Calculated properties

According to DFT-r2SCAN, the (010) surface of HfMoN2 in Pnma (7.5 Å film) has a surface energy of 2.42 J/m2. At the DFT-r2SCAN level, Co3Ni2Ag in P-6m2 shows an elastic constant C13 of 103.4 GPa, an elastic constant C33 of 298.6 GPa, an elastic constant C44 of 44.12 GPa, a largest spin moment on one atom of 1.935 μB, a Poisson's ratio (Hill average) of 0.339 and a longitudinal speed of sound in a polycrystal of 5.377 km/s. At the rev-vdW-DF2 level, LaAg₂O₄ in I4₁/a shows a density of states within about 0.4 eV of the Fermi level of 0.479 states/eV per atom. At the DFT-r2SCAN level, a (110)-oriented WTiO₄ surface in I4₁md (9.5 Å film) shows a density of states within about 0.2 eV of the Fermi level of 0.471 states/eV per atom. According to DFT-HSE06, a (100)-oriented slab of HfMn₂P₂ (about 8 Å thick (on the ordered crystal's own axes), with Re for the outermost Mn) has a density of states within about 0.2 eV of the Fermi level of 0.423 states/eV per atom. According to DFT-PBEsol, Cl on the C site in YMnC₂ in P6₃/mmc (1 in 16) has a density of states within about 0.4 eV of the Fermi level of 0.497 states/eV per atom, a spin polarisation near the Fermi level of 12.58 %, a net spin moment of the cell of 16.45 μB and a largest spin moment on one atom of 2.243 μB. According to SCAN+rVV10, As substituting for P in Hf2PSe in R3m (14.3% As) has a density of states within about 0.4 eV of the Fermi level of 0.545 states/eV per atom. At the DFT-PBEsol level, Fe on the Bi site in anti-ThCr2Si2-type La₂BiO₂ (20% Fe) (remark: doubtful: two programs disagree under PBEsol) shows a density of states within about 0.4 eV of the Fermi level of 0.310 states/eV per atom and a spin polarisation near the Fermi level of -36.54 %. At the DD-r²SCANH level, S on the O site (next to 1 P) in Y₂VPO₈ in I4̄m2 (1 in 24) shows a calculated widest gap near the Fermi level of 4.882 eV and a calculated gap between filled and empty levels of 4.882 eV. According to r²SCAN+SOC, a (101)-oriented RhAuIn₄ surface in P4/mmm (14.8 Å film) (remark: doubtful: it includes the strain energy of another functional's geometry) has a surface energy of 0.83 J/m2. At the DFT (LDA) level, Ge substituting for Ga in rock-salt GaTe in Fm-3m (1 in 27) (remark: doubtful) shows a density of states within about 0.4 eV of the Fermi level of 0.471 states/eV per atom. At the DFT-HSE06 level, F substituting for O in Cs4PtO4 in I4/m (1 in 16) shows a substitution energy of -2.31 eV. According to DFT-HSE06, AgCNS in Pnnm has a calculated widest gap near the Fermi level of 3.415 eV and a calculated gap between filled and empty levels of 3.415 eV. Experiment gives AgCNS (C2/c) a band gap of 3.4 eV (powder, nanostructure, diffuse reflectance). At the DFT-r2SCAN level, Sr on the Lu site (site 2 of 3) in La₂YLu₃O₉ in P3m1 (1 in 9) shows a calculated widest gap near the Fermi level of 4.268 eV and a calculated gap between filled and empty levels of 0.000 eV. According to TASK, a neutral Ga-site vacancy (site 2 of 3) in InGa₆P₇ in P1 (28-atom cell) (remark: doubtful: the moment doesn't fit the electron count, so bands are partly filled on this k-mesh) has a net spin moment of the cell of 1.667 μB and a largest spin moment on one atom of 0.338 μB. According to WC, MgCd₅Hg₂Se₈ in Cm (remark: doubtful: it includes the strain energy of another functional's geometry) has an energy of mixing from Cd3HgSe4 and Mg3HgSe4 in the R3m structure of 0.361 meV/atom. According to HSE03, Nb substituting for Ta in ZrTa4 in I4/m (1 in 20) has a density of states within about 0.4 eV of the Fermi level of 1.164 states/eV per atom. At the PET-OMat-S (machine-learned potential) level, a (110)-oriented Pb₂Sn₄S₃Se₃ surface in P2/m (10.8 Å film) shows a surface energy of 0.27 J/m2. According to TM, TaTi₂SnS₈ in C2/m has a density of states within about 0.4 eV of the Fermi level of 0.372 states/eV per atom. According to optB86b-vdW, Zn on the Al site (site 3 of 4) in GaAl₂N₂As in P3m1 (1 in 16) has a density of states within about 0.4 eV of the Fermi level of 0.087 states/eV per atom. According to v2-sregTM, Sc8AsPBi6 in Immm has a density of states within about 0.4 eV of the Fermi level of 0.253 states/eV per atom. At the DFT-r2SCAN level, a two-dimensional (2D) nanosheet of ZrMoSe₄ shows an ionization potential of 6.02 eV. At the HSE06+D3(BJ) level, Se on the N site in AgH₄WNS₄ in I4̄ (1 in 4) shows a calculated widest gap near the Fermi level of 1.498 eV, a calculated gap between filled and empty levels of 0.703 eV, a net spin moment of the cell of 1 μB and a largest spin moment on one atom of 0.605 μB. At the vdW-DF-cx level, a (100)-oriented Ir₅Pt surface in Cmmm (3.8 Å film) (remark: doubtful: it includes the strain energy of another functional's geometry) shows a surface energy of 3.52 J/m2.